Crystal & Symmetry & Theory & Result & experimental value \\
\hline
Cl3H4Si2 & #1 & r2SCAN+D4 & volume 20.7 Å³ per atom & - \\
BiGa(BO3)2 & R-3 & GGA-PBE & density 6.00 g/cm³; energy above competing phases 15 meV/atom; cohesive energy 5.62 eV/atom & - \\
BaCsS6Ta2 & #5 & r²SCAN & net moment 0.00 μB per atom & - \\
ZnSc2Se4 & Fd-3m & r2SCAN with spin-orbit coupling & valley splitting of the valence edge in r2SCAN 0.000 meV & - \\
NbTaTi2 & #225 & GGA-PBE & bulk modulus 141 GPa & - \\
Ba2Co2O5 & #15 & PBE+U & net moment 0.00 μB per atom & - \\
double perovskite MoO6Sr2Zn & #87 & GGA-PBE & volume 12.8 Å³ per atom & volume 12.46 Å³/atom (diffraction) \\
CaPtSb2 & #129 & r²SCAN & calculated band gap 0.00 eV & - \\
Fe2VAl & P4/mmm & r²SCAN & density 6.94 g/cm³; energy above competing phases 78 meV/atom; cohesive energy 4.58 eV/atom; states at Fermi level 0.10 per eV per atom & - \\
Li13Si3 & C2/m & GGA-PBE & density 1.19 g/cm³; energy above competing phases 15 meV/atom; cohesive energy 2.36 eV/atom; states at Fermi level 0.27 per eV per atom & - \\
RaAg2Hg2S4 & I4/mcm & r2SCAN+rVV10 & net moment 0.00 μB per atom & - \\
O2RbSc & #166 & GGA-PBE & energy of formation -2.64 eV per atom & - \\
As3Au3Ba2Ra4 & #139 & r2SCAN+rVV10 & volume 32.6 Å³ per atom & - \\
α-FeNaO2 & #166 & HSE & density 4.35 g/cm³ & FeNaO2 (phase not stated): density 4.05 g/cm³ \\
Sc2S3 & Immm & r²SCAN & energy of formation -2.18 eV per atom & Sc2S3 (Fddd): formation enthalpy -1171.5 kJ/mol (298 K) \\
BaBiO3 & #74 & r²SCAN & volume 16.6 Å³ per atom & BaBiO3 (C2/m): volume 16.51 Å³/atom (diffraction) \\